Simulation summary

We ran r2SCAN meta-GGA on a neutral Al vacancy in TaPtAl (F-43m) (Al-rich) and found that its formation energy is 4.63 eV.
When ScTiC (R-3m) is calculated with r2SCAN meta-GGA, the atomic volume is 15.3 Å³/atom.
When Ba₂ZnAs₂S₆ (P2₁) is calculated with r²SCAN, without spin-orbit coupling, averaged at 300 K, over all directions, the avg. mh* is 4.11 mₑ.
When Sc₄TaC₄Br (P6₃/mmc) is calculated with r2SCAN meta-GGA, the atomic volume is 13.9 Å³/atom.
We ran r2SCAN meta-GGA on BiW2Se3SBr2Cl (P1) and found that its mass density is 6.51 g/cc, its E_compound − E_competing phases is 30 meV per atom and its crystal binding energy relative to isolated atoms is 4.03 eV per atom.
We ran r2SCAN meta-GGA on LiZnAsS₄ (I4̄) and found that its heat of formation is -0.65 eV per atom.
We ran r2SCAN meta-GGA on KCa₂Ta₃O₁₀ (P2₁/c) and found that its weighted surface energy of the Wulff shape is 0.54 J/m², its percentage of total facet area from the dominant form in the equilibrium morphology is 68 %, its flatness of the minimum-surface-energy crystal shape is 3.94, its elongation of the equilibrium morphology is 1.02, its sphericity Ψ of the equilibrium particle shape is 0.65 and its energy of formation for a particle 5 nanometres in size is -3.092 eV per atom.
We ran r²SCAN+rVV10 on KIr4Sb12 (Im-3) and found that its atomic volume is 24.1 Å³/atom.
We ran r2SCAN meta-GGA on Au₉Ti₂₄N₁₆ (Cm) and found that its total magnetic moment per atom is 0.00 μB/atom.
We ran r²SCAN+rVV10 on CdGe₁₁Se₁₂ (Pmc2₁) and found that its heat of formation is -0.25 eV per atom.
When the Ag₂Cd₂P₃S₉ (001) surface (C2) is calculated with r2SCAN meta-GGA, the surface energy per unit area is 0.04 J/m².
When Mn₂NiSi (F4̄3m) is calculated with r2SCAN meta-GGA, the total magnetic moment per atom is 0.18 μB/atom.
When tetragonal barium cyanamide is calculated with HSEsol, the heat of formation is -0.86 eV per atom. As measured, BaCN2 (phase not stated) has a formation enthalpy of -0.6916 eV/atom.
We ran r²SCAN+U on TiV2O6 (Cm) and found that its heat of formation is -2.65 eV per atom.
When Ti₄RuO₁₀ (P4₂/mnm) is calculated with r2SCAN meta-GGA, the maximum on-site magnetic moment is 1.11 μ_B, the net magnetization is 0.00 T and the magnetic energy difference ΔE = E_other − EFM (lowest-energy other order) is -9 meV per magnetic atom.
We ran HSE06 hybrid DFT on enargite Cu₃AsS₄ and found that its atomic volume is 18.5 Å³/atom. Measurements on it find a volume of 18.37 Å³/atom (diffraction).